DFT results

We ran r²SCAN+D3(BJ) on a 2D form of ZrSnS3Se (Cm, no. 8) (1 monolayer) and found that its cleaving energy is 0.30 J/m^2.
We ran DFT-PBEsol on a neutral Se vacancy in a sheet of BiSeBr (36-atom cell) (remark: doubtful) and found that its electron affinity (EA) is 4.84 eV.
When Ti3Zn2O (P4132) is calculated with MACE-MPA-0 (machine-learned potential), the compression modulus is 146 GPa.
When a (1 1 0)-oriented Sc5RhAu4 surface (P4/mmm, no. 123) (slab thickness = 9.4 Å) is calculated with r²SCAN+SOC (remark: doubtful), the density of states within about 0.2 eV of the Fermi energy is 0.690 states/eV per atom.
When In5AlAs6 (C2, no. 5) is calculated with r²SCANh, the theoretical widest band gap in the vicinity of the Fermi level is 1.018 eV and the theoretical energy gap between occupied and unoccupied states is 1.018 eV.
When barium replacing lanthanum in CaLaPdCu (F-43m, no. 216) (1 out of 8) is calculated with MACE-MPA-0 (machine-learned potential), the substitution energy E_sub is 0.66 eV.
When neutral antisite indium on the gallium sublattice (site 2 of 2) in In3Ga2Al2As7 (P1, no. 1) (relative to the pure elements, supercell of 28 atoms) is calculated with SevenNet-l3i5 (machine-learned potential), the defect formation enthalpy ΔH_f is 0.27 eV.
When neutral antisite selenium on the sulfur sublattice in SnSSe (C2, no. 5) (36-atom host supercell) is calculated with DFT-PBEsol, the average outward displacement of the defect's nearest neighbors is 0.026 angstrom and the largest displacement of a host atom is 0.081 angstrom.
When TaW3B4 (Cm) is calculated with MACE-MPA-0 (machine-learned potential), the E_form is -0.50 eV/atom.
When BeAg2SiSe4 (I-4, no. 82) is calculated with DFT (r2SCAN), the V/N is 22.4 Å³/atom.
We ran hybrid DFT (HSE06) on a (0 1 0)-oriented CuMnBiSe3 surface (P21/m, no. 11) (slab thickness = 3.9 Å) (remark: not the ground state) and found that its VBM depth below vacuum is 5.65 eV.
When RbTlLiMnH6 (P3m1, no. 156) is calculated with rSCAN, the net spin moment is 0.20 μ_B/atom.
We ran DFT-PBEsol on LaNiO3 (C2/c) and found that its unit-cell parameter a is 9.166 angstrom, its lattice constant b is 5.435 angstrom, its lattice constant c is 5.335 angstrom, its ρ_calc is 7.463 g/cm^3, its mean nearest-neighbour (NN) spacing is 2.016 angstrom and its conventional unit cell angle β is 124.7 deg. When LaNiO3 (perovskite, R-3c) is measured, the density is 7.212 g/cm³ (from unit-cell volume).
When antimony replacing selenium (site 1 of 2) in a sheet of Ge4SSe2Te (1 out of 8) is calculated with hybrid DFT (HSE06), the WF is 4.17 eV.
When MgZn2O3 (Amm2, no. 38) is calculated with hybrid DFT (HSE06), the theoretical widest band gap in the vicinity of the Fermi level is 2.791 eV and the theoretical energy gap between occupied and unoccupied states is 2.791 eV. When MgZn2O3 (alloy, P63mc) is measured, the band gap is 3.99 eV (film, optical transmission).
When HfSnS4 (Imma, no. 74) is calculated with HSE06@PBE, the theoretical band gap is 1.20 eV.
We ran rev-vdW-DF2 on a (1 1 0)-oriented MgTaPt2 surface (P4/mmm, no. 123) (slab thickness = 12.1 Å) and found that its density of states within about 0.2 eV of the Fermi energy is 0.609 states/eV per atom.
When Au4Ag2Li2Cd (C2/m, no. 12) is calculated with PET-OMAD-S (machine-learned potential), the V/N is 16.4 Å³/atom.
We ran vdW-DF on bismuth replacing germanium in SrSnGeO5 (C2/c, no. 15) (1 out of 4) and found that its total spin magnetic moment of the cell is 0.926 μ_B and its largest atomic spin magnetic moment is 0.197 μ_B.
When a neutral Nb-on-Sn antisite (site 1 of 2) in a sheet of NbSn3S8 (36-atom cell) is calculated with DFT (r2SCAN), the thickness between the outermost atoms is 3.133 angstrom, the average outward displacement of the defect's nearest neighbors is -0.059 angstrom and the largest displacement of a host atom is 0.413 angstrom.
We ran rMS-RPBEl on a (1 1 0)-oriented V2AuS4 surface (Imm2, no. 44) (slab thickness = 12.3 Å) (remark: doubtful: it includes the strain energy of another functional's geometry) and found that its surface energy is 0.74 J/m^2.
When LaPd4Se2 (P42/mnm, no. 136) is calculated with optB88-vdW, the density of states within about 0.4 eV of the Fermi energy is 0.501 states/eV per atom.
When neutral antisite niobium on the silver sublattice (site 2 of 3) in Ag6TaNbS8 (P-4m2, no. 115) (relative to the pure elements, supercell of 32 atoms) is calculated with r²SCAN+D3(BJ), the defect formation enthalpy ΔH_f is 0.18 eV.
When BaAu2GaGe (P4/nmm, no. 129) is calculated with DFT (r2SCAN), the E_form is -0.58 eV/atom.
When a (0 0 1)-oriented Fe2Pt surface (I41/amd, no. 141) (slab thickness = 16.9 Å) is calculated with DFT-PBEsol, the mean nearest-neighbour (NN) spacing is 2.561 angstrom, the film thickness t from the outermost nuclear positions is 14.92 angstrom and the minimum atomic pair distance r_min is 2.487 angstrom.
We ran DFT (r2SCAN) on Ag2CoIrTe4 (P2/m, no. 10) and found that its theoretical band gap is 0.00 eV.
We ran r²SCAN+D3(BJ) on Pt2PdSe6 (P-31m, no. 162) and found that its V/N is 20.3 Å³/atom.
We ran DFT-PBEsol on TlCuTiSe3 (P21/m, no. 11) and found that its E_onset (α = 10 μm⁻¹) is 1.179 eV, its 589 nm reflectivity is 43.86 %, its refractive index at 589 nm is 3.842, its extinction coefficient at 589 nm is 1.982, its refractive index at 193 nm is 1.438 and its extinction coefficient at 193 nm is 1.909.
We ran HISS on TaMoFe4 (P-3m1, no. 164) and found that its net spin moment is 1.78 μ_B/atom.
When Cs5AuBr4 (I4/mmm) is calculated with DFT (r2SCAN), the harmonic mean of the directional hole effective masses is 1.006 m_0.
We ran r²SCAN+D3(BJ)-ATM on Lu2BiO2 (I4/mmm, no. 139) and found that its V/N is 18.8 Å³/atom.
When Na8SbSe7 (P-6m2, no. 187) (close dopant pair) is calculated with r²SCAN+rVV10 (remark: doubtful), the pair interaction energy (negative = attractive) is -0.195 eV.